Q: What does MACE-MPA-0 (machine-learned potential) give for MnCo2Ni9 in P4/mmm?
A: The volume per atom is 11.1 Å³ per atom.

Q: What does DFT-PBEsol give for Ag3Cl5 in C2/m?
A: The volume per atom is 23.5 Å³ per atom.

Task: estimate the DFT-PBEsol result for O₂Y in Fm3̄m, No. 225.
Answer: volume per atom 12.8 Å³ per atom
As measured, O2Y (P21/c) has a volume of 17.16 Å³/atom (diffraction).

Task: estimate the SevenNet-l3i5 (machine-learned potential) result for Cu4HfGeO8 in C2/m.
Answer: volume per atom 11.2 Å³ per atom

Q: What does r2SCAN+D3(BJ) give for 3R-gallium(II) selenide (+0.8% uniaxial strain along [1-100])?
A: The volume per atom is 24.6 Å³ per atom.
Measurements on unstrained GaSe (P63/mmc) find a volume of 24.13 Å³/atom (diffraction).

Q: What does DFT-PBEsol give for Mg₂Sc₂Ti in I4/mmm, No. 139?
A: The volume per atom is 21.4 Å³ per atom.

Q: What does DFT (LDA) give for LaCeCu2Ge2 in P-6m2?
A: The volume per atom is 19.8 Å³ per atom.

Q: What does SevenNet-l3i5 (machine-learned potential) give for Al₄PSb₃ in R3m, No. 160?
A: The volume per atom is 27.7 Å³ per atom.

Task: estimate the DFT-r2SCAN result for PdRu₃Sc₄ in I4/mmm, No. 139.
Answer: volume per atom 16.7 Å³ per atom

Q: What does BEEF-vdW give for BiCl₆V in R3̄, No. 148 (-2% uniaxial strain along [0001])?
A: The volume per atom is 26.4 Å³ per atom.

Q: What does DFT-HSE06 give for Al₄NbRu₅ in P4/mmm, No. 123?
A: The volume per atom is 13.7 Å³ per atom.

Task: estimate the MACE-MPA-0 (machine-learned potential) result for BPt₆Ti₂ in Fm3̄m, No. 225.
Answer: volume per atom 14.9 Å³ per atom

Q: What does DFT-HSE06 give for ilmenite LN?
A: The volume per atom is 11.1 Å³ per atom.
Experiment gives it a volume of 11.26 Å³/atom (diffraction).

Q: What does DFT-r2SCAN give for O₄WY in I4₁/a, No. 88 (at 9 GPa)?
A: The volume per atom is 11.7 Å³ per atom.

Task: estimate the DFT-HSE06 result for CSc₃Zn in Cmcm, No. 63.
Answer: volume per atom 18.3 Å³ per atom

Task: estimate the Stillinger-Weber (force field) result for Hg₃Se₄Te₂Zn₃ in P3m1, No. 156 (+3% biaxial strain in the (0001) plane).
Answer: volume per atom 27.9 Å³ per atom

Q: What does DFT-r2SCAN give for HgMg₄PbSe₄Te₂ in Cm, No. 8 (-1.5% biaxial strain in the (010) plane)?
A: The volume per atom is 30.3 Å³ per atom.

Task: estimate the DFT-PBEsol result for Mo3W3Si2 in R32 (+1% biaxial strain in the (0001) plane).
Answer: volume per atom 14.7 Å³ per atom

Q: What does SCAN+rVV10 give for La₃NZn in P4/mmm, No. 123?
A: The volume per atom is 24.0 Å³ per atom.

Task: estimate the DFT-r2SCAN result for tetragonal AGS.
Answer: volume per atom 21.5 Å³ per atom
In experiments on AgGaS2 (I-42d), the volume is 21.30 Å³/atom (diffraction).

Q: What does PET-OMAD-S (machine-learned potential) give for As₃Ga₇N₃Sb in Imm2, No. 44?
A: The volume per atom is 17.8 Å³ per atom.

Q: What does DFT-r2SCAN give for GeMg₄O₈Si in F4̄3m, No. 216 (-0.75% biaxial strain in the (001) plane)?
A: The volume per atom is 9.6 Å³ per atom.

Task: estimate the SevenNet-l3i5 (machine-learned potential) result for Sc2S3 in Fddd (+0.8% uniaxial strain along [001]).
Answer: volume per atom 21.6 Å³ per atom

Q: What does DFT-PBEsol give for CoFe₄Ga₅ in P4/mmm, No. 123 (-1% biaxial strain in the (001) plane)?
A: The volume per atom is 11.5 Å³ per atom.

Q: What does MACE-MPA-0 (machine-learned potential) give for Cd₇SeTe₇Zn in R3m, No. 160 (+1% biaxial strain in the (0001) plane)?
A: The volume per atom is 35.5 Å³ per atom.

Task: estimate the DFT-PBEsol result for VRuCoGa in P4mm.
Answer: volume per atom 12.4 Å³ per atom

Q: What does DFT-PBEsol give for Al₆InP₇ in R3m, No. 160 (+2% uniaxial strain along [11-20])?
A: The volume per atom is 21.3 Å³ per atom.

Q: What does DFT-PBEsol give for VWIn in P3m1?
A: The volume per atom is 16.1 Å³ per atom.

Q: What does DFT-HSE06 give for K2LiAs in Cmcm?
A: The volume per atom is 30.5 Å³ per atom.

Q: What does PET-MAD-S 1.6+D3(BJ) (machine-learned potential) give for S₄SeTe₃W₄ in Cm, No. 8 (-0.8% uniaxial strain along [010])?
A: The volume per atom is 20.8 Å³ per atom.

Task: estimate the DFT-HSE06 result for WPS5 in C2/c.
Answer: volume per atom 21.5 Å³ per atom

Q: What does MACE-MPA-0 (machine-learned potential) give for Y3AlO6 in R3 (at 9 GPa)?
A: The volume per atom is 12.3 Å³ per atom.